{"compound": "Ba3HfSn2O9", "space_group": "Cmmm", "method": "MACE-MPA-0 (machine-learned potential)", "polycrystalline shear modulus in the Voigt-Reuss-Hill approximation [GPa]": 86.54, "VRH Young's modulus [GPa]": 215.1}
{"compound": "WCrGe2Si2", "space_group": "Amm2", "method": "MACE-MPA-0 (machine-learned potential)", "polycrystalline shear modulus in the Voigt-Reuss-Hill approximation [GPa]": 127.0, "VRH Young's modulus [GPa]": 305.4}
{"compound": "TiSiC2", "space_group": "P63mc", "method": "MACE-MPA-0 (machine-learned potential)", "polycrystalline shear modulus in the Voigt-Reuss-Hill approximation [GPa]": 73.09, "VRH Young's modulus [GPa]": 191.3, "elastic constant C11 [GPa]": 300.6, "elastic constant C12 [GPa]": 136.0, "elastic constant C13 [GPa]": 89.30, "elastic constant C33 [GPa]": 277.0}
{"compound": "InCuSc2O4", "space_group": "P-6m2", "method": "DFT (r2SCAN)", "polycrystalline shear modulus in the Voigt-Reuss-Hill approximation [GPa]": 58.51, "VRH Young's modulus [GPa]": 153.8, "elastic constant C11 [GPa]": 227.9, "elastic constant C12 [GPa]": 68.09, "elastic constant C13 [GPa]": 80.77, "elastic constant C33 [GPa]": 360.5}
{"compound": "CsRbLiInCl6", "space_group": "F-43m", "method": "PET-MAD-S 1.6 (machine-learned potential)", "polycrystalline shear modulus in the Voigt-Reuss-Hill approximation [GPa]": 14.53, "VRH Young's modulus [GPa]": 36.45, "elastic constant C11 [GPa]": 39.46, "elastic constant C12 [GPa]": 17.29, "elastic constant C44 [GPa]": 17.42}
{"compound": "Ba3Al2In2", "space_group": "Immm", "method": "PET-MAD-S 1.6 (machine-learned potential)", "polycrystalline shear modulus in the Voigt-Reuss-Hill approximation [GPa]": 15.51, "VRH Young's modulus [GPa]": 38.98, "Poisson's ratio (Voigt–Reuss–Hill average)": 0.256, "polycrystalline longitudinal sound velocity [km/s]": 3.245, "polycrystalline transverse sound velocity [km/s]": 1.857, "ΘD (elastic) [K]": 184.9}
{"compound": "Sc3GaAs4", "space_group": "P3m1", "system": "lattice fixed to that of In3GaAs4", "method": "DFT (PBEsol)", "polycrystalline shear modulus in the Voigt-Reuss-Hill approximation [GPa]": 9.03, "VRH Young's modulus [GPa]": 25.71, "elastic constant C11 [GPa]": 70.05, "elastic constant C12 [GPa]": 43.99, "elastic constant C13 [GPa]": 52.51}
{"compound": "lead metastannate (PbSnO3)", "space_group": "Cmcm", "system": "lattice fixed to that of PbGeO3", "method": "PBE+D3(BJ)", "polycrystalline shear modulus in the Voigt-Reuss-Hill approximation [GPa]": 70.17, "VRH Young's modulus [GPa]": 189.8, "Poisson's ratio (Voigt–Reuss–Hill average)": 0.352, "polycrystalline longitudinal sound velocity [km/s]": 5.544, "polycrystalline transverse sound velocity [km/s]": 2.648}
{"compound": "KSrBr3", "space_group": "P4/mbm", "system": "lattice fixed to that of KSrCl3", "method": "PET-OMAD-S (machine-learned potential)", "polycrystalline shear modulus in the Voigt-Reuss-Hill approximation [GPa]": 7.82, "VRH Young's modulus [GPa]": 21.98, "elastic constant C11 [GPa]": 46.11, "elastic constant C12 [GPa]": 44.03, "elastic constant C13 [GPa]": 16.53, "elastic constant C33 [GPa]": 107.7}
{"compound": "Al2TaNbO8", "space_group": "I-4", "method": "SevenNet-l3i5 (machine-learned potential)", "polycrystalline shear modulus in the Voigt-Reuss-Hill approximation [GPa]": 49.60, "VRH Young's modulus [GPa]": 138.4, "Poisson's ratio (Voigt–Reuss–Hill average)": 0.396, "polycrystalline longitudinal sound velocity [km/s]": 6.724, "polycrystalline transverse sound velocity [km/s]": 2.795, "ΘD (elastic) [K]": 437.9}
{"compound": "Ti3MoCo8", "space_group": "R3m", "method": "SevenNet-l3i5 (machine-learned potential)", "polycrystalline shear modulus in the Voigt-Reuss-Hill approximation [GPa]": 78.20, "VRH Young's modulus [GPa]": 208.9, "elastic constant C11 [GPa]": 325.4, "elastic constant C12 [GPa]": 163.4, "elastic constant C13 [GPa]": 147.7, "elastic constant C33 [GPa]": 335.1}
{"compound": "Zr5C2N3", "space_group": "R-3m", "method": "PET-OMat-S (machine-learned potential)", "polycrystalline shear modulus in the Voigt-Reuss-Hill approximation [GPa]": 144.6, "VRH Young's modulus [GPa]": 358.3, "elastic constant C11 [GPa]": 420.4, "elastic constant C12 [GPa]": 129.2, "elastic constant C13 [GPa]": 141.3, "elastic constant C33 [GPa]": 394.8}
{"compound": "SnSi3O8", "space_group": "C2", "method": "SevenNet-l3i5 (machine-learned potential)", "polycrystalline shear modulus in the Voigt-Reuss-Hill approximation [GPa]": 23.38, "VRH Young's modulus [GPa]": 41.50}
{"compound": "TaV4Mo", "space_group": "F-43m", "method": "PET-OMAD-S (machine-learned potential)", "polycrystalline shear modulus in the Voigt-Reuss-Hill approximation [GPa]": 60.61, "VRH Young's modulus [GPa]": 164.6, "elastic constant C11 [GPa]": 285.9, "elastic constant C12 [GPa]": 147.4, "elastic constant C44 [GPa]": 55.44}
{"compound": "α-tellurium dioxide", "method": "DFT (PBE)", "polycrystalline shear modulus in the Voigt-Reuss-Hill approximation [GPa]": 29.37, "VRH Young's modulus [GPa]": 71.36, "elastic constant C11 [GPa]": 53.93, "elastic constant C12 [GPa]": 39.92, "elastic constant C13 [GPa]": 18.93, "elastic constant C33 [GPa]": 119.5, "measured": "shear modulus 19 GPa (paratellurite, 298 K, isotropic average), Young's modulus 45 GPa, C11 55.7 GPa (single crystal), C12 51.6 GPa, C13 22 GPa (tetragonal, single crystal), C33 105.1 GPa (paratellurite, single crystal, 293 K)"}
{"compound": "AgTlSe", "space_group": "Pnma", "method": "DFT (r2SCAN)", "polycrystalline shear modulus in the Voigt-Reuss-Hill approximation [GPa]": 13.17, "VRH Young's modulus [GPa]": 36.00, "Poisson's ratio (Voigt–Reuss–Hill average)": 0.367, "polycrystalline longitudinal sound velocity [km/s]": 2.677, "polycrystalline transverse sound velocity [km/s]": 1.227}
{"compound": "La2MoAl8", "space_group": "P4/mmm", "method": "MACE-MPA-0 (machine-learned potential)", "polycrystalline shear modulus in the Voigt-Reuss-Hill approximation [GPa]": 49.61, "VRH Young's modulus [GPa]": 119.1, "elastic constant C11 [GPa]": 129.1, "elastic constant C12 [GPa]": 22.91, "elastic constant C13 [GPa]": 44.03, "elastic constant C33 [GPa]": 117.7}
{"compound": "zinc-blende SiGe", "space_group": "F-43m", "method": "GFN1-xTB (tight binding)", "polycrystalline shear modulus in the Voigt-Reuss-Hill approximation [GPa]": 39.01, "VRH Young's modulus [GPa]": 100.0, "structural energy difference relative to the Imm2 form [meV atom⁻¹]": 8.85}
{"compound": "Y5InN6", "space_group": "P2/m", "method": "PET-MAD-S 1.6 (machine-learned potential)", "polycrystalline shear modulus in the Voigt-Reuss-Hill approximation [GPa]": 102.0, "VRH Young's modulus [GPa]": 251.2, "Poisson's ratio (Voigt–Reuss–Hill average)": 0.232, "polycrystalline longitudinal sound velocity [km/s]": 6.870, "polycrystalline transverse sound velocity [km/s]": 4.059, "ΘD (elastic) [K]": 550.5}
{"compound": "CuSbPBr", "space_group": "P3m1", "method": "MACE-MPA-0+D3(BJ) (machine-learned potential)", "polycrystalline shear modulus in the Voigt-Reuss-Hill approximation [GPa]": 15.34, "VRH Young's modulus [GPa]": 41.68, "elastic constant C11 [GPa]": 73.98, "elastic constant C12 [GPa]": 33.03, "elastic constant C13 [GPa]": 31.48, "elastic constant C33 [GPa]": 105.9}
{"compound": "HfMn6Sn4Ge2", "space_group": "P6/mmm", "method": "PET-OMat-S (machine-learned potential)", "polycrystalline shear modulus in the Voigt-Reuss-Hill approximation [GPa]": 73.97, "VRH Young's modulus [GPa]": 178.1, "elastic constant C11 [GPa]": 212.6, "elastic constant C12 [GPa]": 46.21, "elastic constant C13 [GPa]": 38.21, "elastic constant C33 [GPa]": 233.1}
{"compound": "AuCu3-type YSn3", "space_group": "Pm-3m", "method": "PET-OMat-S (machine-learned potential)", "polycrystalline shear modulus in the Voigt-Reuss-Hill approximation [GPa]": 15.61, "VRH Young's modulus [GPa]": 42.84, "elastic constant C11 [GPa]": 69.49, "elastic constant C12 [GPa]": 48.94, "elastic constant C44 [GPa]": 20.66, "Poisson's ratio (Voigt–Reuss–Hill average)": 0.372}
{"compound": "LaLuF6", "space_group": "P2/m", "method": "SevenNet-l3i5 (machine-learned potential)", "polycrystalline shear modulus in the Voigt-Reuss-Hill approximation [GPa]": 31.49, "VRH Young's modulus [GPa]": 83.57, "Poisson's ratio (Voigt–Reuss–Hill average)": 0.327, "polycrystalline longitudinal sound velocity [km/s]": 4.683, "polycrystalline transverse sound velocity [km/s]": 2.373, "ΘD (elastic) [K]": 315.1}
{"compound": "AgBiTa4O12", "space_group": "P-1", "method": "SevenNet-0 (machine-learned potential)", "polycrystalline shear modulus in the Voigt-Reuss-Hill approximation [GPa]": 18.79, "VRH Young's modulus [GPa]": 49.03}